First-principles data

1. orthorhombic MgN2Si, manganese-on-magnesium substitution, 1-in-8 replacement: HSE06+SOC calculated largest gap near E_F 4.615 eV, calculated HOMO-LUMO gap 4.615 eV, total magnetic moment per cell 4.999 μB, largest local magnetic moment (spin contribution) 4.438 μB, maximum on-site orbital magnetic moment (absolute value) 0.002 μB; vs observed: undoped MgN2Si (wurtzite-type superstructure, orthorhombic, Pna21): band gap = 5.6 eV (powder, X-ray absorption and emission spectroscopy)
2. Si4Y3Zn2 (C2/m, no. 12), neutral zinc on the silicon site (next to 1 Si and 2 Zn), 27-atom supercell, referenced to the pure elements: DFT (PBEsol) defect formation enthalpy ΔH_f 0.78 eV
3. SrAgBiSe3 (P21/m), (010) surface, 10.4 Å film: HISS+SOC (remark: doubtful: it includes the strain energy of another functional's geometry) surface formation energy 0.35 J m⁻²
4. PtRh4Ti5 (P4/mmm, no. 123): DFT (PBEsol) density of states N(E) averaged over approximately E_F ± 0.2 eV 1.150 states/eV per atom
5. AlBaSi2Zn (I-4m2, no. 119), neutral silicon monovacancy, 25-atom supercell: r²SCAN+SOC density of states N(E) averaged over approximately E_F ± 0.4 eV 0.322 states/eV per atom
6. Ga6RhY2 (P-3, no. 147), neutral rhodium on the yttrium site, 27-atom supercell, referenced to the pure elements: MACE-MPA-0 (machine-learned potential) defect formation enthalpy ΔH_f 1.97 eV
7. O4TiV (Pmma, no. 51): hybrid DFT (HSE06) largest local magnetic moment (spin contribution) 0.868 μB
8. GaRhRuTa (I-4m2, no. 119), zinc-on-gallium substitution, 1-in-8 replacement: BEEF-vdW (remark: doubtful: it includes the strain energy of another functional's geometry) energy of substitution 0.30 eV
9. CGaHf2 (R-3m, no. 166): hybrid DFT (HSE06) density of states N(E) averaged over approximately E_F ± 0.4 eV 0.237 states/eV per atom
10. Sc4Se3Si (I4/mmm, no. 139): DFT (PBEsol) lowest q = 0 optical phonon frequency ν_opt (minus sign if imaginary) 95.13 1/cm
11. Fe6Ni2Pt (C2/m, no. 12): PET-OMat-S (machine-learned potential) ΔE_f -0.03 eV per atom
12. NbO2 (P-1, no. 2): MACE-MPA-0 (machine-learned potential) ΔE_f -2.55 eV per atom; vs observed: NbO2 (I41/a): formation enthalpy = -796.6 kJ/mol (298 K)
13. Cd3HgS2Se2 (R3m): DFT (PBEsol) G_Hill 16.04 GPa, Hill Young's modulus E_H 43.93 GPa, C11 83.01 GPa, C12 44.92 GPa, C13 39.87 GPa
14. Pd2AsTe (P-6m2), (11-20) surface, 7.9 Å film: hybrid DFT (HSE06) calculated E_g 0.00 eV
15. Ba3O9Y4 (R3, no. 146): SCAN (remark: doubtful: it includes the strain energy of another functional's geometry) ΔE_f -3.56 eV per atom
16. Nb7Ir6 (R-3m): DFT (r2SCAN) lattice parameter a 5.275 Å, lattice parameter c 26.65 Å, crystal density 13.99 g/cm^3, avg. NN distance r_NN 2.648 Å, shortest nearest-neighbor distance 2.591 Å